Simulation summary

BiSbTe3 (R3m), 2D sheet, 3 layers thick by PBE+D3(BJ) (remark: doubtful) → electron affinity (EA) 4.42 eV
ordered In0.5Al0.375Ga0.125S0.5Se0.5 (Pm) by r2SCAN+D4 → hole conductivity effective mass (directional harmonic mean) 0.392 m_0
Ge2SSe (P21/m), sheet, 1 layer by vdW-DF-cx → cleavage energy 0.59 J m⁻²
RhAl3 (P4/mmm) by r2SCAN → DOS within ~0.2 eV of E_F 0.358 states/eV per atom, average Fermi velocity 7.507 10⁵ m/s
(10-10) Mg3Li2Au surface (P-3m1), 4.0 Å thick by PBE → electron work function 2.34 eV
WMo2TaN4 (P-6m2), neutral W_Mo, calculated in a cell of 32 atoms by r2SCAN → DOS within ~0.4 eV of E_F 0.313 states/eV per atom
(100) LaCuOSe surface (P4/nmm), 6.0 Å thick by HSE06 → ionization potential (IP) 3.88 eV
(001) AuNiSn surface (I4/mmm), 12.5 Å thick by PET-OMat-S (machine-learned potential) → surface energy 0.56 J m⁻²
In4GaPAs4 (Imm2), (010) surface, 4.2 Å film by PBE → ionization potential (IP) 4.89 eV
SnGeO4 (Cmmm), (100) surface, 6.5 Å film by PBE (remark: doubtful: it includes the strain energy of another functional's geometry) → surface energy 0.78 J m⁻²
Bi2Te3 (R-3m), 2D sheet, 3 layers thick by PBE+D3(BJ) → cleavage energy 0.46 J m⁻²
CuAlO2 (Pna2_1) by MACE-MPA-0 (machine-learned potential) → ΔH_f -2.02 eV per atom
WSi2, slab cut parallel to the (101) plane, thickness of about 9 Å, with substitution of the outermost Si by As by PBE → DOS within ~0.2 eV of E_F 0.291 states/eV per atom
NbSiC2 (R3m) by PBEsol → V/N 12.1 Å^3/atom
orthorhombic ZnGeN2 (Pna21), (100) surface, 13.8 Å film by HSE06@PBE → calculated band gap 2.18 eV; vs lab value: bulk ZnGeN2 (Pna21): band gap 3.2 eV
Ta2O5 (Cmmm), (010) surface, 6.4 Å film by PBEsol → electron affinity (EA) 3.67 eV; vs lab value: Ta2O5 (phase not stated): electron affinity 3.2 eV
SnSSe (Cm), 2D sheet, 1-layer slab by HSE06@PBE (remark: doubtful) → electron affinity (EA) 5.05 eV
ordered Hf1.5Ti1.5N2O3 (Amm2) by PBE0+D3(BJ) → calculated widest DOS gap near the Fermi level E_F 3.890 eV, calculated gap between the highest occupied and lowest unoccupied levels 3.890 eV
PtCoO2 delafossite by LDA → V/N 9.9 Å^3/atom
CSi7 (Amm2), neutral V_Si (site 2 of 5), calculated in a cell of 32 atoms by r2SCAN → DOS within ~0.4 eV of E_F 0.161 states/eV per atom
LiH (R-3m), Mn_Li, -2.4% (111) epitaxial strain, dopant fraction 1/27 by PBEsol (remark: doubtful) → length of lattice vector c 6.927 Å
C15 ZrV2 (Fd-3m), neutral vanadium antisite on the zirconium site, 24-atom host supercell, V-rich regime by LDA (remark: doubtful: it includes the strain energy of another functional's geometry) → formation energy E_f 1.13 eV
(11-20) 2H-AlP surface, 7.7 Å thick by LDA → ionization potential (IP) 5.83 eV
Ti3Co3Ge2Si (P3) by LDA → DOS within ~0.4 eV of E_F 0.768 states/eV per atom
ordered Sn0.25Ge0.75C (Pm), Al_Ge (site 1 of 3), 1-in-12 replacement by PBE → substitution energy E_sub -0.90 eV
(100) Si3Ge2Sn surface (Imm2), hydrogen-terminated film, 6.0 Å thick by PET-MAD-S 1.6 (machine-learned potential) → surface energy referenced to the bulk and molecular H2 0.337 J m⁻²
Ge2SiN4 (R3m), neutral V_Si (6-fold site), pure-element reservoirs, 28-atom supercell by PBE → formation energy E_f 9.35 eV
(11-20) ordered In0.5Ga0.5As0.5P0.5 surface (P3m1), 8.3 Å thick by PBE → ionization potential (IP) 5.27 eV
stishovite (SiO2) (P42/mnm) by LDA → calculated widest DOS gap near the Fermi level E_F 5.809 eV, calculated gap between the highest occupied and lowest unoccupied levels 5.809 eV; vs lab value: optical gap 8.75 eV (single crystal, 290 K, optical absorption threshold)
Ag9InSnSb (P4mm), neutral V_Ag (next to 8 Ag, 2 In and 2 Sn), calculated in a cell of 24 atoms by PBE → DOS within ~0.4 eV of E_F 0.339 states/eV per atom
W3Re (Pm-3n) by PBEsol → V/N 15.6 Å^3/atom
(110) TiNbGe4 surface (F222), 4.4 Å thick by PBE → DOS within ~0.2 eV of E_F 0.517 states/eV per atom